Simulation summary

crystal & symmetry & expt. & theory & remark & result \\
\hline
Al2InGaN4 & Cm & - & DFT (PBE) & - & density 5.019 g/cm3; avg. NN distance r$_{NN}$ 1.944 Å; cell parameter a 11.95 Å; cell length b 3.253 Å; length of lattice vector c 5.659 Å; ∠(a, c) of the conventional cell 117.7 deg \\
AlIn$_{2}$GaP$_{4}$ & P$\bar{4}$2m & - & DFT (PBEsol) & - & density 4.118 g/cm3; avg. NN distance r$_{NN}$ 2.418 Å; cell parameter a 5.653 Å; length of lattice vector c 5.681 Å; mean In–neighbor distance (4 nearest neighbors) 2.524 Å; mean Al–neighbor distance (4 nearest neighbors) 2.385 Å \\
Pb$_{2}$STe & Cm & - & DFT (r2SCAN) & - & density 7.735 g/cm3; avg. NN distance r$_{NN}$ 2.982 Å; cell parameter a 22.94 Å; cell length b 4.423 Å; length of lattice vector c 7.725 Å; ∠(a, c) of the conventional cell 109.4 deg \\
Ta$_{2}$W$_{2}$C$_{3}$N & Fmm2 & - & DFT (PBEsol) & - & density 15.21 g/cm3; avg. NN distance r$_{NN}$ 2.195 Å; cell parameter a 5.691 Å; cell length b 5.879 Å; length of lattice vector c 10.18 Å; mean N–neighbor distance (6 nearest neighbors) 2.215 Å \\
cadmium selenogallate & P$\bar{4}$2m & CdGa2Se4 (defect chalcopyrite, I-4): density 5.32 g/cm³ & DFT (PBEsol) & - & density 5.319 g/cm3; avg. NN distance r$_{NN}$ 2.462 Å; cell parameter a 5.479 Å; length of lattice vector c 5.905 Å; mean Ga–neighbor distance (4 nearest neighbors) 2.437 Å \\
Hf$_{2}$SnGeSi$_{4}$O$_{16}$ & P$\bar{4}$m2 & - & DFT (PBE) & - & density 5.914 g/cm3; avg. NN distance r$_{NN}$ 1.716 Å; cell parameter a 6.526 Å; length of lattice vector c 6.043 Å; mean Sn–neighbor distance (8 nearest neighbors) 2.197 Å; mean Ge–neighbor distance (8 nearest neighbors) 2.157 Å \\
Si5GeN8 & R-3m & - & DFT (PBE) & - & density 4.418 g/cm3; avg. NN distance r$_{NN}$ 1.828 Å; cell parameter a 5.561 Å; length of lattice vector c 13.69 Å; mean Ge–neighbor distance (4 nearest neighbors) 1.965 Å; mean Si–neighbor distance (4 nearest neighbors) 1.856 Å \\
Mg$_{2}$Zn$_{2}$CdO$_{5}$ & Cm & - & DFT (PBEsol) & - & density 4.893 g/cm3; avg. NN distance r$_{NN}$ 1.990 Å; cell parameter a 10.92 Å; cell length b 3.293 Å; length of lattice vector c 8.106 Å; ∠(a, c) of the conventional cell 120.0 deg \\
NbIn3N4 & Pm-3m & - & DFT (PBEsol) & - & density 8.363 g/cm3; avg. NN distance r$_{NN}$ 2.305 Å; cell parameter a 4.610 Å; mean In–neighbor distance (6 nearest neighbors) 2.305 Å; mean Nb–neighbor distance (6 nearest neighbors) 2.305 Å \\
Hf$_{2}$ZrSTe$_{4}$Se & Cm & - & r²SCAN+D3(BJ) & - & density 6.804 g/cm3; avg. NN distance r$_{NN}$ 2.708 Å; cell parameter a 20.13 Å; cell length b 3.888 Å; length of lattice vector c 6.675 Å; ∠(a, c) of the conventional cell 91.39 deg \\
Pt$_{8}$GeSi$_{7}$ & Pm & - & DFT (PBE) & - & density 12.19 g/cm3; avg. NN distance r$_{NN}$ 2.441 Å; cell parameter a 5.681 Å; cell length b 3.638 Å; length of lattice vector c 12.06 Å; ∠(a, c) of the conventional cell 90.06 deg \\
GaAl$_{4}$As$_{4}$P & I$\bar{4}$ & - & DFT (PBEsol) & - & density 3.775 g/cm3; avg. NN distance r$_{NN}$ 2.415 Å; cell parameter a 8.908 Å; length of lattice vector c 5.635 Å; mean As–neighbor distance (4 nearest neighbors) 2.455 Å; mean P–neighbor distance (4 nearest neighbors) 2.379 Å \\
In$_{2}$AlSb$_{3}$ & Pm & - & DFT (r2SCAN) & - & density 5.186 g/cm3; avg. NN distance r$_{NN}$ 2.744 Å; cell parameter a 7.870 Å; cell length b 4.547 Å; length of lattice vector c 11.13 Å; ∠(a, c) of the conventional cell 90.02 deg \\
Na2NiGaF7 & Imma & a = 7.181, b = 10.243, c = 7.426 Å (powder, on the paper's own axes) & DFT (PBEsol) & not the ground state & density 3.780 g/cm3; avg. NN distance r$_{NN}$ 1.990 Å; cell parameter a 7.128 Å; cell length b 10.20 Å; length of lattice vector c 7.432 Å; mean Ga–neighbor distance (6 nearest neighbors) 1.903 Å \\
Ti$_{2}$TaPd$_{3}$Si$_{3}$ & Amm2 & - & DFT (r2SCAN) & - & density 8.448 g/cm3; avg. NN distance r$_{NN}$ 2.499 Å; cell parameter a 3.749 Å; cell length b 11.07 Å; length of lattice vector c 6.440 Å; mean Si–neighbor distance (9 nearest neighbors) 2.585 Å \\
InSn & Pm$\bar{3}$m & - & DFT (r2SCAN) & - & density 7.255 g/cm3; avg. NN distance r$_{NN}$ 3.262 Å; mean In–neighbor distance (8 nearest neighbors) 3.262 Å; mean Sn–neighbor distance (8 nearest neighbors) 3.262 Å \\